First-principles data

crystal & space group & functional & remark & result & measured \\
\hline
monoclinic MoRu$_2$IrO$_8$ & Pm, monoclinic & MACE-MPA-0 (machine-learned potential) & - & shear modulus (Hill average) 72.15 GPa; Young's modulus (Hill average) 195.7 GPa; highest zone-centre vibration of the computed cell 605.4 cm⁻¹; energy of mixing from Ru3IrO8 and Mo3IrO8 in the P2/m structure 38.88 meV/atom; Poisson's ratio (Hill average) 0.356; longitudinal speed of sound in a polycrystal 6.532 km/s & - \\
hexagonal Ta$_5$NbN$_6$ & P-62m, hexagonal & PET-OMat-S (machine-learned potential) & - & shear modulus (Hill average) 174.6 GPa; Young's modulus (Hill average) 441.0 GPa; elastic constant C11 512.3 GPa; elastic constant C12 217.8 GPa; elastic constant C13 173.3 GPa; elastic constant C33 637.2 GPa & - \\
In4AsPSb2 & Pm & PBEsol & doubtful & shear modulus (Hill average) 23.63 GPa; Young's modulus (Hill average) 61.03 GPa; Poisson's ratio (Hill average) 0.291; Vickers hardness (empirical estimate) 3.568 GPa; longitudinal speed of sound in a polycrystal 3.864 km/s; transverse speed of sound in a polycrystal 2.096 km/s & - \\
tetragonal LiAgO & I4/mmm, tetragonal & PBE & - & shear modulus (Hill average) 23.56 GPa; Young's modulus (Hill average) 62.98 GPa; elastic constant C11 103.5 GPa; elastic constant C12 68.50 GPa; elastic constant C13 39.45 GPa; elastic constant C33 87.54 GPa & - \\
monoclinic Pt$_2$Ni$_2$Pd & Cm, monoclinic & PET-OMat-S (machine-learned potential) & - & shear modulus (Hill average) 68.14 GPa; Young's modulus (Hill average) 183.8 GPa; highest zone-centre vibration of the computed cell 216.3 cm⁻¹; energy of mixing from Pt2Ni3 and Pt2Pd3 in the C2/m structure 20.96 meV/atom; Poisson's ratio (Hill average) 0.349; longitudinal speed of sound in a polycrystal 4.454 km/s & - \\
alpha-cristobalite SiO$_2$ & - & PBE+D3(BJ) & - & shear modulus (Hill average) 40.87 GPa; Young's modulus (Hill average) 73.97 GPa; elastic constant C11 72.98 GPa; elastic constant C12 1.39 GPa; elastic constant C13 -1.21 GPa; elastic constant C33 47.22 GPa & shear modulus = 39.1 GPa (low cristobalite), Young's modulus = 65 GPa (low cristobalite, 296 K), C11 = 59.4 GPa (Brillouin scattering), C12 = 3.8 GPa (single crystal, Brillouin scattering), C13 = -4.4 GPa (Brillouin scattering), C33 = 42.4 GPa (Brillouin scattering) \\
Al2GaInO6 & No. 8 & PBE & - & shear modulus (Hill average) 64.50 GPa; Young's modulus (Hill average) 169.6 GPa & - \\
cubic Pd & Fm-3m, cubic & EAM (force field) & - & shear modulus (Hill average) 49.39 GPa; Young's modulus (Hill average) 136.6 GPa; elastic constant C11 232.8 GPa; elastic constant C12 175.7 GPa; elastic constant C44 71.31 GPa; Poisson's ratio (Hill average) 0.383 & shear modulus = 43 GPa (polycrystal, coarse-grained, fully dense), Young's modulus = 117 GPa (fcc), C11 = 227.1 GPa (cubic, single crystal), C12 = 176 GPa (single crystal, 300 K), C44 = 72 GPa (single crystal), Poisson's ratio = 0.39 (fcc) \\
Ba4TiNbSn2O12 & I4/mmm & MACE-MPA-0 (machine-learned potential) & - & shear modulus (Hill average) 85.90 GPa; Young's modulus (Hill average) 211.0 GPa; highest zone-centre vibration of the computed cell 655.8 cm⁻¹; energy of mixing from Ba2TiSnO6 and Ba2NbSnO6 in the P4/mmm structure -32.88 meV/atom; Poisson's ratio (Hill average) 0.228; longitudinal speed of sound in a polycrystal 6.126 km/s & - \\
Na4BrCl3 & Pm-3m & PBEsol & - & shear modulus (Hill average) 14.53 GPa; Young's modulus (Hill average) 36.60 GPa; energy of mixing from NaCl and NaBr in the Fm-3m structure 9.360 meV/atom; Poisson's ratio (Hill average) 0.259; longitudinal speed of sound in a polycrystal 4.213 km/s; transverse speed of sound in a polycrystal 2.403 km/s & - \\
ScInGa2O6 & R3 & SevenNet-0 (machine-learned potential) & - & shear modulus (Hill average) 62.61 GPa; Young's modulus (Hill average) 166.3 GPa; elastic constant C11 286.5 GPa; elastic constant C12 148.0 GPa; elastic constant C13 99.36 GPa; elastic constant C33 214.8 GPa & - \\
Ni3Cu3Sn2 & P-6m2 & MACE-MPA-0 (machine-learned potential) & - & shear modulus (Hill average) 49.57 GPa; Young's modulus (Hill average) 131.8 GPa; elastic constant C11 185.7 GPa; elastic constant C12 93.54 GPa; elastic constant C13 96.06 GPa; elastic constant C33 224.5 GPa & - \\
orthorhombic W$_2$MoSi$_6$ & C222, orthorhombic & PBEsol & doubtful & shear modulus (Hill average) 158.8 GPa; Young's modulus (Hill average) 387.5 GPa; Poisson's ratio (Hill average) 0.220; longitudinal speed of sound in a polycrystal 7.102 km/s; transverse speed of sound in a polycrystal 4.255 km/s; elastic Debye temperature 591.6 K & - \\
Co9Pd5 & P3m1 & EAM (force field) & - & shear modulus (Hill average) 57.11 GPa; Young's modulus (Hill average) 154.8 GPa; elastic constant C11 265.3 GPa; elastic constant C12 158.4 GPa; elastic constant C13 120.8 GPa; elastic constant C33 272.6 GPa & - \\
hexagonal Hf$_5$ZrN$_6$ & P-6m2, hexagonal & PET-OMAD-S (machine-learned potential) & - & shear modulus (Hill average) 151.4 GPa; Young's modulus (Hill average) 376.2 GPa; elastic constant C11 458.7 GPa; elastic constant C12 156.1 GPa; elastic constant C13 122.4 GPa; elastic constant C33 473.9 GPa & - \\
NaCl-type AlAs & - & PET-OMat-S (machine-learned potential) & - & shear modulus (Hill average) 39.17 GPa; Young's modulus (Hill average) 99.81 GPa; elastic constant C11 149.0 GPa; elastic constant C12 35.99 GPa; elastic constant C44 30.54 GPa; Poisson's ratio (Hill average) 0.274 & AlAs (F-43m): shear modulus = 42.4 GPa, Young's modulus = 116 GPa; AlAs (zincblende, F-43m): Poisson's ratio = 0.26 \\
monoclinic In$_3$GaP$_4$ & Pm, monoclinic & r²SCAN & - & shear modulus (Hill average) 37.87 GPa; Young's modulus (Hill average) 96.59 GPa; Poisson's ratio (Hill average) 0.275; Vickers hardness (empirical estimate) 5.718 GPa; longitudinal speed of sound in a polycrystal 5.156 km/s; transverse speed of sound in a polycrystal 2.871 km/s & - \\
tetragonal Hf$_2$GeSiO$_8$ & I-4, tetragonal & MACE-MPA-0 (machine-learned potential) & - & shear modulus (Hill average) 96.47 GPa; Young's modulus (Hill average) 252.9 GPa; elastic constant C11 411.2 GPa; elastic constant C12 168.2 GPa; elastic constant C13 140.1 GPa; elastic constant C33 312.0 GPa & - \\
trigonal InGaSb$_2$ & P3m1, trigonal & PET-OMAD-S (machine-learned potential) & - & shear modulus (Hill average) 20.94 GPa; Young's modulus (Hill average) 54.18 GPa; elastic constant C11 70.82 GPa; elastic constant C12 31.71 GPa; elastic constant C13 24.90 GPa; elastic constant C33 89.76 GPa & - \\
monoclinic TiPt$_2$S$_2$Se$_4$ & Cm, monoclinic & PET-MAD-S 1.6+D3(BJ) (machine-learned potential) & - & shear modulus (Hill average) 22.23 GPa; Young's modulus (Hill average) 56.19 GPa; Poisson's ratio (Hill average) 0.264 & - \\
KNa2N9 & C2/m & PET-OMat-S (machine-learned potential) & - & shear modulus (Hill average) 8.43 GPa; Young's modulus (Hill average) 22.37 GPa; highest zone-centre vibration of the computed cell 2206 cm⁻¹; energy of mixing from NaN3 and KN3 in the C2/m structure 3.273 meV/atom; Poisson's ratio (Hill average) 0.327; longitudinal speed of sound in a polycrystal 4.363 km/s & - \\
Ga4InAlN6 & Cm, No. 8 & SevenNet-l3i5+D3(BJ) (machine-learned potential) & - & shear modulus (Hill average) 86.41 GPa; Young's modulus (Hill average) 222.2 GPa; highest zone-centre vibration of the computed cell 677.8 cm⁻¹; energy of mixing from InGa2N3 and AlGa2N3 in the Cmc21 structure 17.35 meV/atom & - \\
orthorhombic CoNi$_2$Al$_2$ & Imm2, orthorhombic & SevenNet-0 (machine-learned potential) & doubtful: it relaxed to a cell whose proportions differ from the given one's by over 8% & shear modulus (Hill average) 57.91 GPa; Young's modulus (Hill average) 156.8 GPa & - \\
cubic Yb$_4$SO$_3$ & Pm-3m, cubic & PBE & doubtful & shear modulus (Hill average) 71.83 GPa; Young's modulus (Hill average) 170.9 GPa; energy of mixing from YbO and YbS in the Fm-3m structure 184.8 meV/atom; Poisson's ratio (Hill average) 0.189; longitudinal speed of sound in a polycrystal 4.339 km/s; transverse speed of sound in a polycrystal 2.686 km/s & - \\
Cd4SSeTe2 & No. 8 & MACE-MPA-0+D3(BJ) (machine-learned potential) & - & shear modulus (Hill average) 12.25 GPa; Young's modulus (Hill average) 33.60 GPa; Poisson's ratio (Hill average) 0.372; longitudinal speed of sound in a polycrystal 3.310 km/s; transverse speed of sound in a polycrystal 1.494 km/s; elastic Debye temperature 159.9 K & - \\
rhombohedral Mg$_2$Sn$_2$As$_3$ & R3m, rhombohedral & PET-OMAD-S (machine-learned potential) & - & shear modulus (Hill average) 18.03 GPa; Young's modulus (Hill average) 47.74 GPa; elastic constant C11 74.73 GPa; elastic constant C12 33.81 GPa; elastic constant C13 30.79 GPa; elastic constant C33 67.95 GPa & - \\
Sn4S3O5 & P1 & MACE-MPA-0+D3(BJ) (machine-learned potential) & - & shear modulus (Hill average) 29.99 GPa; Young's modulus (Hill average) 79.42 GPa; highest zone-centre vibration of the computed cell 602.2 cm⁻¹; energy of mixing from SnO2 and SnS2 in the Pbcn structure 165.0 meV/atom; Poisson's ratio (Hill average) 0.324; longitudinal speed of sound in a polycrystal 4.453 km/s & - \\
monoclinic GaAl$_3$As$_2$P$_2$ & Pm, monoclinic & SevenNet-0 (machine-learned potential) & - & shear modulus (Hill average) 34.69 GPa; Young's modulus (Hill average) 90.60 GPa; Poisson's ratio (Hill average) 0.306; Vickers hardness (empirical estimate) 5.238 GPa; longitudinal speed of sound in a polycrystal 6.047 km/s; transverse speed of sound in a polycrystal 3.198 km/s & - \\
monoclinic Sb$_4$SeTe$_5$ & C2/m, monoclinic & PET-MAD-S 1.6 (machine-learned potential) & - & shear modulus (Hill average) 14.56 GPa; Young's modulus (Hill average) 36.02 GPa; Poisson's ratio (Hill average) 0.237; longitudinal speed of sound in a polycrystal 2.647 km/s; transverse speed of sound in a polycrystal 1.555 km/s; elastic Debye temperature 159.7 K & - \\
tetragonal Sn$_2$Pb$_2$SeS$_3$ & P4/mmm, tetragonal & PET-MAD-S 1.6 (machine-learned potential) & - & shear modulus (Hill average) 27.05 GPa; Young's modulus (Hill average) 69.52 GPa; highest zone-centre vibration of the computed cell 118.0 cm⁻¹; Poisson's ratio (Hill average) 0.285; longitudinal speed of sound in a polycrystal 3.729 km/s; transverse speed of sound in a polycrystal 2.044 km/s & - \\
rhombohedral NiHg$_2$CdPb$_2$ & R-3m, rhombohedral & MACE-MPA-0 (machine-learned potential) & - & shear modulus (Hill average) 9.25 GPa; Young's modulus (Hill average) 25.93 GPa; elastic constant C11 57.28 GPa; elastic constant C12 38.70 GPa; elastic constant C13 39.15 GPa; elastic constant C33 47.09 GPa & - \\
monoclinic SnGeSi$_{10}$ & Pm, monoclinic & PBEsol & - & shear modulus (Hill average) 55.24 GPa; Young's modulus (Hill average) 136.3 GPa; highest zone-centre vibration of the computed cell 498.0 cm⁻¹; energy of mixing from GeSi5 and SnSi5 in the P21/m structure 4.067 meV/atom; Poisson's ratio (Hill average) 0.234; Vickers hardness (empirical estimate) 8.341 GPa & - \\